crystal & space group & case & measured & functional & remark & result \\
\hline
cubic AlN (aluminum nitride) & F4̄3m & S at the N position (S_N), substituted fraction x = 1/27 & - & r2SCAN meta-GGA & - & energy of substitution 3.92 eV \\
SbN (antimony nitride) & - & two-dimensional structure & - & HSE06 hybrid DFT & - & VBM depth below vacuum 5.46 eV \\
zinc blende aluminum phosphide & - & - & - & DFT (PBEsol) & - & Voigt–Reuss–Hill shear modulus 45.83 GPa; aggregate Young's modulus Y (VRH) 117.0 GPa; elastic constant C11 128.2 GPa; elastic constant C12 66.43 GPa; elastic constant C44 59.72 GPa; Hill-averaged Poisson ratio 0.276 \\
K2TaNbO6 & Fm-3m & neutral K interstitial, 30-atom cell & undoped KTa0.5Nb0.5O3 (alloy): band gap = 3.6 eV & DFT (PBE) & - & computed max. energy gap near E_F 1.615 eV; computed ε(lowest unoccupied) − ε(highest occupied) 0.000 eV \\
cubic NbC (niobium carbide) & F4̄3m & (110) facet, 13.7 Å slab & NbC (Fm-3m): work function = 3.8 eV & DFT (PBE) & - & vacuum work function 3.92 eV \\
monoclinic InGaO₃ (100) & C2/m & 6.4 Å slab & - & DFT (PBEsol) & - & EA 4.85 eV \\
tetragonal HfGeZrTiO₈ & I4̄ & - & - & SCAN & - & cell volume per atom 10.5 Å^3/atom \\
orthorhombic InBr (indium(I) bromide) & Cmcm & two-dimensional structure, 2-layer & bulk InBr (Cmcm): smallest direct gap = 2.33 eV (2 K, polarised reflection) & GLLB-SC & - & computed lowest direct band-gap energy E_dir 2.611 eV \\
AlSb (aluminum antimonide) & - & slab model of the (110) surface, thickness ~8 Å, As replacing the outermost Sb atoms & - & PBEsol+D3(BJ) & - & electronic DOS in a window of about ±0.2 eV centered on the Fermi energy 0.254 states/eV per atom \\
tetragonal Fe (iron) & I4/mmm & neutral O interstitial (Oᵢ), simulation box of 32 atoms & - & DFT (PBE) & - & electronic DOS in a window of about ±0.4 eV centered on the Fermi energy 1.276 states/eV per atom; spin polarisation of the electronic states near the Fermi level 3.31 %; M_tot per cell 3.998 μ_B; largest atomic spin magnetic moment 1.754 μ_B \\
zinc blende gallium nitride & F4̄3m & Ge at the Ga position (Ge_Ga), substituted fraction x = 1/16 & - & DFT-LDA & doubtful: it includes the strain energy of another functional's geometry & energy of substitution 2.01 eV \\
orthorhombic ordered CdS₀.₈₇₅Se₀.₁₂₅ & Cmmm & neutral vacancy on the Cd sublattice (V_Cd) (site 4 of 4), simulation box of 32 atoms & - & PBE0 & - & computed max. energy gap near E_F 0.552 eV; computed ε(lowest unoccupied) − ε(highest occupied) 0.000 eV; M_tot per cell 1.999 μ_B; largest atomic spin magnetic moment 0.185 μ_B \\
Ge3Si3C2 & P3m1 & - & - & GFN1-xTB (tight binding) & - & electronic DOS in a window of about ±0.4 eV centered on the Fermi energy 0.113 states/eV per atom \\
Heusler TiFe₂Sn (110) & - & 4.2 Å slab & - & DFT (PBEsol) & doubtful & electronic DOS in a window of about ±0.2 eV centered on the Fermi energy 1.274 states/eV per atom; spin polarisation of the electronic states near the Fermi level -45.80 %; largest atomic spin magnetic moment 1.401 μ_B \\
CaIrO3 & Cmcm & Ta substituting for Ir, 1 in 6 & - & PET-OMat-S (machine-learned potential) & - & energy of substitution -6.63 eV \\
orthorhombic ordered Sc₀.₅Ga₀.₅N (010) & Pmc2₁ & 5.9 Å slab & - & DFT (PBEsol) & - & surface formation energy 1.73 J/m^2 \\
monoclinic ordered Ge₀.₅SiSn₀.₅C (010) & Cm & 6.9 Å slab & - & DFT (PBEsol) & - & surface formation energy 1.33 J/m^2 \\
beta-NaFeO2-type zinc germanium nitride (100) & - & 8.3 Å slab & - & HSE06@PBE & - & VBM depth below vacuum 6.42 eV \\
rhombohedral ordered ZnS₀.₅Se₀.₅ (112̄0) & R3m & 4.0 Å slab & - & DFT (PBE) & - & ⟨d_NN⟩ 2.307 Å; slab thickness between the outermost nuclei 2.508 Å; minimum atomic pair distance r_min 2.269 Å \\
rhombohedral GeSi₂N₄ & R3m & - & - & DFT (PBE) & doubtful: it includes the strain energy of another functional's geometry & ΔE_f -0.56 eV per atom \\
trigonal ordered In₀.₅Ga₀.₅As & P3m1 & neutral In-on-Ga antisite defect (In_Ga), 36-atom cell, chemical potentials of the pure elements & - & DFT (PBEsol) & - & formation energy 0.13 eV \\
orthorhombic ordered Hf₀.₅Zr₀.₅S₂ & Imma & - & - & PET-MAD-S 1.6 (machine-learned potential) & - & cell volume per atom 23.5 Å^3/atom \\
ZrSnS4 & P3m1 & P substituting for S (site 4 of 4), 1 in 16 & - & PBE+D3(BJ) & doubtful & M_tot per cell 0.926 μ_B \\
monoclinic ordered In₀.₈Al₀.₂P₀.₈Sb₀.₂ & Cm & - & - & DFT (PBE) & without LO-TO splitting & highest-frequency Γ mode without LO–TO splitting 399 cm^-1 \\